How well do first-principles methods describe Ca3Ni3Si2 (Pnma)?

### Volume
| source | value | notes |
|---|---|---|
| DFT-r2SCAN | 20.37 Å³/atom | calculated |
| measured | 20.84 Å³/atom | diffraction |